{"compound": "CsCl-type CuTi", "experiment": "CuTi (P4/mmm): volume = 14.08 Å³/atom (diffraction)", "method": "WC", "cell volume per atom [Å^3/atom]": 14.1}
{"compound": "monoclinic Sn3Cd3Se2Te4", "space_group": "Cm", "method": "r²SCAN+rVV10", "cell volume per atom [Å^3/atom]": 28.2}
{"compound": "tetragonal InAlSe2", "space_group": "I-42d", "method": "PBEsol", "cell volume per atom [Å^3/atom]": 26.4}
{"compound": "PtAu5", "space_group": "P-62m", "system": "-1% uniaxial strain along [1-100]", "method": "PBEsol", "cell volume per atom [Å^3/atom]": 16.6}
{"compound": "rhombohedral MgCN2", "space_group": "R-3m", "system": "-1% isotropic strain within the (11-20) plane", "method": "PBEsol", "cell volume per atom [Å^3/atom]": 10.7}
{"compound": "NiTaMo4", "space_group": "Cmmm", "method": "r2SCAN", "cell volume per atom [Å^3/atom]": 15.4}
{"compound": "tetragonal Ta5W4Mo", "space_group": "P4/mmm", "system": "+3% uniaxial deformation along [110]", "method": "r2SCAN", "cell volume per atom [Å^3/atom]": 16.9}
{"compound": "tetragonal Mn2NiAl3", "space_group": "P4/mmm", "method": "PBEsol", "cell volume per atom [Å^3/atom]": 12.3}
{"compound": "α-AgGaO2", "space_group": "R-3m", "experiment": "AgGaO2 (Pna21): volume = 13.59 Å³/atom (293 K, diffraction)", "method": "HSE06", "cell volume per atom [Å^3/atom]": 12.1}
{"compound": "rhombohedral Ta2WB6", "space_group": "R-3m", "method": "MS-PBEl", "cell volume per atom [Å^3/atom]": 9.0}
{"compound": "tetragonal NiCo5Al4", "space_group": "P4/mmm", "system": "under 5 GPa", "method": "MACE-MPA-0 (machine-learned potential)", "cell volume per atom [Å^3/atom]": 11.2}
{"compound": "cubic RuSi2", "space_group": "Fm-3m", "method": "LDA", "cell volume per atom [Å^3/atom]": 14.6}
{"compound": "triclinic C6H6Ga2F2O4", "space_group": "P-1", "method": "r²SCAN+D3(BJ)", "cell volume per atom [Å^3/atom]": 10.4}
{"compound": "α-V2O5", "experiment": "volume = 12.65 Å³/atom (diffraction)", "method": "r²SCAN+D3(BJ)", "cell volume per atom [Å^3/atom]": 12.4}
{"compound": "CaAuGa6", "space_group": "P4/mmm", "method": "PBEsol", "cell volume per atom [Å^3/atom]": 19.6}
{"compound": "CsZn4N2As", "space_group": "P4/mmm", "method": "MS0", "cell volume per atom [Å^3/atom]": 17.6}
{"compound": "tetragonal GdAu2Si2", "space_group": "P4/nmm", "experiment": "GdAu2Si2 (I4/mmm): volume = 18.30 Å³/atom (diffraction)", "method": "BEEF-vdW", "cell volume per atom [Å^3/atom]": 19.4}
{"compound": "monoclinic Sc3GaAl4N8", "space_group": "Cm", "method": "r2SCAN", "cell volume per atom [Å^3/atom]": 11.9}
{"compound": "monoclinic Sr2YTaO6", "space_group": "P21/c", "system": "under 12 GPa", "experiment": "Sr2YTaO6 (P21/c) at ambient pressure: volume = 14.04 Å³/atom (293 K, diffraction)", "method": "PET-OMat-S (machine-learned potential)", "cell volume per atom [Å^3/atom]": 13.4}
{"compound": "orthorhombic inverse perovskite Ca3SiO", "space_group": "Pnma", "system": "+1% isotropic strain within the (010) plane", "experiment": "unstrained Ca3SiO (Pnma): volume = 20.98 Å³/atom (diffraction)", "method": "r2SCAN", "cell volume per atom [Å^3/atom]": 21.2}
{"compound": "orthorhombic Ti2Pd2GeSi", "space_group": "Pmc21", "method": "HSE06", "cell volume per atom [Å^3/atom]": 15.0}
{"compound": "SnSc2Te4", "space_group": "R3m", "method": "vdW-DF-cx", "cell volume per atom [Å^3/atom]": 30.3}
{"compound": "orthorhombic FeCo3Ge", "space_group": "Cmcm", "system": "under 4 GPa", "method": "r2SCAN", "cell volume per atom [Å^3/atom]": 11.2}
{"compound": "ilmenite LiNbO3", "experiment": "volume = 11.26 Å³/atom (diffraction)", "method": "HSE06", "cell volume per atom [Å^3/atom]": 11.1}
{"compound": "rhombohedral In7NSb6", "space_group": "R3m", "method": "PBEsol", "cell volume per atom [Å^3/atom]": 31.8}
{"compound": "orthorhombic CsNaMgPb", "space_group": "Ama2", "method": "r2SCAN", "cell volume per atom [Å^3/atom]": 41.8}
{"compound": "BaFePdP2", "space_group": "F222", "method": "PBEsol", "cell volume per atom [Å^3/atom]": 19.0}
{"compound": "Ca6Y2O", "space_group": "Fm-3m", "method": "r2SCAN", "cell volume per atom [Å^3/atom]": 33.6}
{"compound": "tetragonal CS2", "space_group": "P42/mnm", "system": "+0.75% isotropic strain within the (001) plane", "method": "vdW-DF", "cell volume per atom [Å^3/atom]": 27.3}
{"compound": "hexagonal CsYbS2", "space_group": "P63/mmc", "method": "MS2", "cell volume per atom [Å^3/atom]": 27.6}
{"compound": "tetragonal V2WAl", "space_group": "P42/mmc", "method": "LAK", "cell volume per atom [Å^3/atom]": 14.8}
{"compound": "orthorhombic TaWIrCo5", "space_group": "Amm2", "method": "r²SCAN+rVV10", "cell volume per atom [Å^3/atom]": 12.0}